Simulation summary

CuBe2AlTe4 (I-42m, No. 121) | an optimally tuned hybrid (PBE-based, with a spin-orbit correction) | calculated smallest vertical gap minus fundamental gap at the optimally tuned hybrid level 0.12 eV
Zn8Ta15WN32 (Cm, No. 8) | DFT (r2SCAN) | calculated band-gap energy 0.00 eV
Nb3B3C (Cmcm, No. 63), (010) slab | DFT (r2SCAN) (remark: on the Nb side of (010), with the saddle 0.75 eV below the gas) | r2SCAN H2O(g) dissociative chemisorption barrier 0.00 eV
In2GeSe (I-42d) | QSGW with the vertex | Eg (QSGW with vertex corrections) 0.55 eV | lowest direct QP bandgap (QSGW incl. vertex correction) 0.55 eV
BaAg2GeS4 (I-42m), (001) surface | DFT (r2SCAN) (remark: on (001), next to Ag and S) | r2SCAN H2* dissociation barrier 1.35 eV | r2SCAN H2(g) dissociative chemisorption barrier 1.258 eV | r²SCAN co-adsorption energy of adjacent H2 fragments 1.23 eV | r2SCAN transition-state energy for H2 dissociation 1.26 eV
Ag2HgGeSeS3 (Cm, No. 8) | r2SCAN+rVV10 | net magnetization 0.00 μB per atom
Ti3Ga2O (P4132) | DFT (r2SCAN) | density ρ 6.25 g/cc | energy of cohesion 5.09 eV per atom | DOS(EF) 0.225 per eV per atom
columbite-type NiV2O6 (Pbcn, No. 60), (010) slab | r2SCAN+U | E_ads(H) on an anion -0.92 eV
Sn8Ge7WF48 (Fmmm, No. 69) | r2SCAN0 (remark: the magnetic order is undecided) | net magnetization 0.03 μB per atom
hR6-CaSi2 | r2SCAN+rVV10 | E_form -0.44 eV per atom [experiment: formation enthalpy -113.4 kJ/mol (6-layer polytype, powder, 298 K, Knudsen effusion mass spectrometry and microbalance)]
CdAlSbS (Pna21), neutral S vacancy, S-rich | DFT (r2SCAN) | energy of formation 3.65 eV
In2AlAs3 (I-4m2, No. 119), (100) slab | DFT (r2SCAN) | surface energy per unit area 0.65 J m-2